Simulation summary

crystal, symmetry, system, theory, volume per atom [Å3/atom], expt.
Al2 Ga1 In1 N4, "R3m, rhombohedral", -, PET-MAD-S 1.6 (machine-learned potential), 11.9, -
distrontium cuprate, "Immm, orthorhombic", -, r2SCAN, 14.5, volume = 14.54 Å³/atom (diffraction)
Ac1 Na1 Se3 Sr2 Te1, "Pm, monoclinic", -, PBEsol, 31.0, -
cassiterite (tin dioxide), -, -3.6% equibiaxial strain in (100), HSE06, 11.7, unstrained SnO2 (P42/mnm): volume = 11.91 Å³/atom (diffraction)
lithium iodate, "P63, hexagonal", -, PET-MAD-S 1.6+D3(BJ) (machine-learned potential), 12.8, volume = 13.44 Å³/atom (diffraction)
iron disilicide, "Fm-3m, cubic", +1% equibiaxial strain in (111), PBEsol, 12.9, unstrained FeSi2 (P4/mmm): volume = 12.47 Å³/atom (diffraction)
Au5 Ni1, "P4/mmm, tetragonal", -, r2SCAN, 16.3, -
A15 Nb3Rh, -, -, r2SCAN, 17.1, volume = 16.73 Å³/atom (diffraction)
Ga1 In3 S2 Se2, "R3m, rhombohedral", +3% axial strain in the [11-20] direction, PET-OMat-S+D3(BJ) (machine-learned potential), 26.8, -
bismuthinite (Bi2S3), Pnma, -1.6% uniaxial strain along [001], r2SCAN+D3(BJ), 24.9, unstrained Bi2S3 (Pnma): volume = 25.35 Å³/atom (diffraction)
Be1 Cd1 Se2, "P-4m2, tetragonal", -0.5% equibiaxial strain in (001), r2SCAN, 22.4, -
molybdenum, -, +1.5% axial strain in the [001] direction, PET-MAD-S 1.6 (machine-learned potential), 15.9, unstrained Mo (Im-3m): volume = 15.59 Å³/atom (diffraction)
Heusler ScCu2In, -, -, HSE06, 16.4, volume = 16.09 Å³/atom (diffraction)
CaYPt4Zn2, P-6m2, -, r2SCAN+SOC, 18.8, -
NaNCO, R3m, at 2.5 GPa, PBEsol, 13.0, NaNCO (R3m) at ambient pressure: volume = 13.93 Å³/atom (diffraction)
Al1 Hf1 Ni1 Zn1, "P63mc, hexagonal", -, PBEsol, 14.9, -
cubic ReO3, Pm-3m, at 6 GPa, HSEsol, 12.5, ReO3 (Pm-3m) at ambient pressure: volume = 13.02 Å³/atom (diffraction)
Rb2BaSrI6, R3, -, r2SCAN, 53.0, -
ε-tantalum nitride, "P-62m, hexagonal", -, r2SCAN+SOC, 11.3, volume = 11.34 Å³/atom (diffraction)
ordered Hg0.25Cd0.75O, "Pmmm, orthorhombic", +1.5% axial strain in the [010] direction, r2SCAN, 13.4, -
InAl5PAs5, Pmm2, at 2 GPa, r2SCAN, 22.7, -
cubic Na3Sb, Fm-3m, -, MACE-MPA-0 (machine-learned potential), 26.3, Na3Sb (P63/mmc): volume = 29.48 Å³/atom (diffraction)
YSc3S4, Pm-3m, -, PET-OMAD-S (machine-learned potential), 18.0, -
ordered ZnS0.5Se0.5, "I-42d, tetragonal", -, HSE06, 21.5, -
Mg1 Sc1 Sn1 Zn1, "F-43m, cubic", -, r2SCAN+rVV10, 20.2, -
Mg3Cu6AlGa2, C2/m, -, optPBE-vdW, 14.6, -
Cu1 Na2 O2 Rb1, "Pnnm, orthorhombic", -, MACE-MPA-0 (machine-learned potential), 18.6, -
Mg2Zn3O5, Imm2, -, PET-OMAD-S (machine-learned potential), 11.9, -
ordered Mg0.75Cd0.25O, "Cmmm, orthorhombic", -, SevenNet-0 (machine-learned potential), 10.8, -
Al2 As6 Ga3 In1, "P3m1, trigonal", -, r2SCAN, 23.7, -
Ba1 Na2 O2, "P-3m1, trigonal", -, PBEsol, 16.7, -
Ti2ZnAl, I4/mmm, -, mBEEF, 15.5, -